DFT results

MgZrN$_2$ in R$\bar{3}$m, rhombohedral / PBEsol / mean atomic volume: 11 Å^3/atom
ordered Ga$_{0.5}$Al$_{0.5}$P$_{0.5}$Sb$_{0.5}$ in P$\bar{4}$m2, tetragonal / HSE06 / calculated band gap: 1.0 eV
Ba$_4$MgTe$_5$ in I4/mmm, tetragonal / BLYP (remark: doubtful: it includes the strain energy of another functional's geometry) / heat of formation: -1.6 eV per atom
LaSc$_2$In$_2$Ga in I4/mmm, tetragonal / vdW-DF-cx / calculated band gap: 0.0 eV
VRh in Pm-3m / PBEsol (remark: without LO-TO splitting) / highest Γ-point phonon frequency: 165 cm^-1
bismuth oxyselenide in I4/mmm, tetragonal, under biaxial strain of +1% in the (100) plane / HSE06 / lowest optical phonon frequency at Γ (imaginary shown as negative): -29.17 cm^-1
MgZr$_3$ in Pmm2, orthorhombic / r²SCAN+SOC / mean carrier speed at the Fermi energy: 1.979 10⁵ m/s
K2Au2SeS3 in Amm2 / DSH / calculated band gap: 2.3 eV
ordered ZnS$_{0.75}$Te$_{0.25}$ in R3m, rhombohedral, -4.5% [0001] uniaxial strain, lateral dimensions fixed / Stillinger-Weber (force field) (remark: without LO-TO splitting) / highest Γ-point phonon frequency: 515 cm^-1
SrCaLa2Cu in P4/mmm / r2SCAN / N(E) within ~0.2 eV of E$_F$: 1.652 states/eV per atom / free-carrier plasma energy averaged over all directions: 2.498 eV / bare in-plane plasma frequency ω$_p$,ab: 2.514 eV / ω$_p$ ∥ c: 2.464 eV / ρ$_{0λ}$ averaged over transport directions: 22.06 10⁻¹⁶ Ω m² / bulk resistivity × MFP, basal plane: 22.30 10⁻¹⁶ Ω m²
Ca$_4$PCl$_5$ in C2/m, monoclinic, +2% uniaxial deformation along [100] / PBEsol (remark: without LO-TO splitting) / highest Γ-point phonon frequency: 292 cm^-1
Cs$_4$AuBr$_3$ in Cmmm, orthorhombic / r²SCAN+D4 / m$_h$* (harmonic average over directions): 2.279 m_0
PtAu$_2$In in I$\bar{4}$m2, tetragonal / r²SCAN+SOC / heat of formation: -0.2 eV per atom
MgTi$_2$Cr in P4/mmm, tetragonal, keeping the MgTi$_2$Mo lattice / PBEsol (remark: without LO-TO splitting) / highest Γ-point phonon frequency: 286 cm^-1
Pb3Sn3S4Se2 in P3m1, +2% uniaxial strain along [0001], other dimensions held / LDA (remark: doubtful: the k-points may have missed a band edge, or a crossing of bands) / calculated band gap: 0.4 eV
CrTiSi2C4 in P3m1 / r²SCAN+SOC / magnetic moment per atom: 0.2 μB per atom
La$_3$In$_2$Ge in P$\bar{3}$m1, trigonal / HSE06 / heat of formation: -0.7 eV per atom
carbonyl sulfide in R3m, rhombohedral, P = 1.5 GPa / r²SCAN+D3(BJ) / lowest optical phonon frequency at Γ (imaginary shown as negative): 136.4 cm^-1
BaMgIn$_2$ in Fm$\bar{3}$m, cubic / PET-OMAD-S (machine-learned potential) / lowest optical phonon frequency at Γ (imaginary shown as negative): 77.79 cm^-1
SrYLiSe3 in Cmcm / PET-MAD-S 1.6 (machine-learned potential) / mean atomic volume: 25 Å^3/atom
ZnHg$_2$Te$_3$ in I$\bar{4}$m2, tetragonal / r2SCAN / mean atomic volume: 33 Å^3/atom
RbY$_2$AgS$_4$ in P$\bar{6}$m2, hexagonal / PBEsol (remark: without LO-TO splitting) / highest Γ-point phonon frequency: 314 cm^-1
beta-gallium(II) sulfide, +1% uniaxial deformation along [11$\bar{2}$0] / r²SCAN+D3(BJ) / energy relative to the unstrained structure: 0.744 meV/atom / uniaxial stress (tension positive): 1.100 GPa
hcp magnesium, -1.2% uniaxial deformation along [11$\bar{2}$0] / HSE06 / N(E) within ~0.2 eV of E$_F$: 0.377 states/eV per atom / mean carrier speed at the Fermi energy: 10.15 10⁵ m/s
Rb4H2O2BrCl in Pm / PBEsol / static ε$_r$: 7
LaLuY$_2$O$_6$ in Pm, monoclinic, +1% uniaxial deformation along [100] / r²SCAN+rVV10+SOC / energy relative to the unstrained structure: 0.538 meV/atom / uniaxial stress (tension positive): 1.242 GPa
NiCu$_2$Zn$_3$ in P4/mmm, tetragonal / optB88-vdW / N(E) within ~0.2 eV of E$_F$: 0.367 states/eV per atom
Rb$_2$HgF$_6$ in Fm$\bar{3}$m, cubic / vdW-DF-cx (remark: without LO-TO splitting) / highest Γ-point phonon frequency: 437 cm^-1
ordered Zn$_{0.4}$Cd$_{0.6}$Te in I$\bar{4}$m2, tetragonal / TASK / m$_h$* (harmonic average over directions): 0.281 m_0
α-carbon tetrafluoride in C2/c, monoclinic, P = 1 GPa / HSE06+D3 (remark: doubtful: the pseudopotential, basis or grid may have caused an error) / mean atomic volume: 12 Å^3/atom; vs measured: CF4 (C2/c) at ambient pressure: volume = 13.32 Å³/atom (diffraction)
ordered Mg$_{0.75}$Hg$_{0.25}$S in P$\bar{4}$3m, cubic, -2.25% uniaxial deformation along [001] / HSE06 / calculated lowest direct bandgap: 2.831 eV
Zn3In2Se6 in R3 / r2SCAN / electron band mass: 0.14 m_0